Simulation summary

Compound  Space group  Case  Functional  Remark  V/N [Å^3/atom]  experiment
SnSi2Ge3  P3m1  -2.4% biaxial strain in the (11-20) plane  GGA-PBE  -  24  -
AgNO3  R-3c  -  r²SCAN  -  13  AgNO3 (Pbca): volume = 12.97 Å³/atom (diffraction)
InGa3P4  R3m  +2.4% uniaxial strain along [1-100]  GGA-PBE  -  23  -
ScGeSe2I  I-4m2  -  r²SCAN  -  30  -
Fe2CaO4  Cmcm  -1% uniaxial strain along [001]  SevenNet-0 (machine-learned potential)  -  11  -
CaRbBr2I  Pmma  -2.4% uniaxial strain along [001]  PET-OMat-S+D3(BJ) (machine-learned potential)  -  39  -
ordered Ga0.5Al0.5As0.5Sb0.5  R3m  +1% uniaxial strain along [0001]  GGA-PBEsol  -  26  -
NiIn2Co  P4/mmm  -  GGA-PBE  -  16  -
CaKCO3F  P-6m2  +2% biaxial strain in the (0001) plane  PET-MAD-S 1.6 (machine-learned potential)  -  15  unstrained CaKCO3F (P-6m2): volume = 14.34 Å³/atom (295 K, diffraction)
cubic BiLi3  Fm-3m  -1.2% biaxial strain in the (001) plane  GGA-PBE  -  19  -
AlFe2Ru3O9  Cmmm  -  PET-OMat-S (machine-learned potential)  not the ground state  12  -
BaO  P4/nmm  -  GGA-PBE  -  22  -
Mo5Ag2  Fmmm  -1.5% biaxial strain in the (001) plane  GGA-PBEsol  -  15  -
TiWO4  Cmmm  -0.5% biaxial strain in the (100) plane  GGA-PBE  -  11  -
AlB3N4  P-6m2  -  rev-vdW-DF2  -  10  -
InLiNa2F6  Fm-3m  -  PET-OMAD-S (machine-learned potential)  -  13  -
Sc4YN5  I4/m  -  PET-MAD-S 1.6 (machine-learned potential)  -  12  -
B20 CoGe  P213  -  LAK  -  12  -
ordered Mg1.5Cd1.5Sb2  P-42m  at 6 GPa  CHGNet 0.3.0 (machine-learned potential)  -  27  -
β-Si3N4  -  -  r2SCAN+D4  -  10  volume = 10.40 Å³/atom (295 K, diffraction)
ordered W0.5Mo0.5N  P-3m1  -  GGA-PBEsol  -  10  -
CaPb2I6  P3m1  -  LDA  -  39  -
Zr2As3PS12  Pm  -  PET-MAD-S 1.6 (machine-learned potential)  -  27  -
Sn2CSi5  Cmm2  -  r²SCAN  -  20  -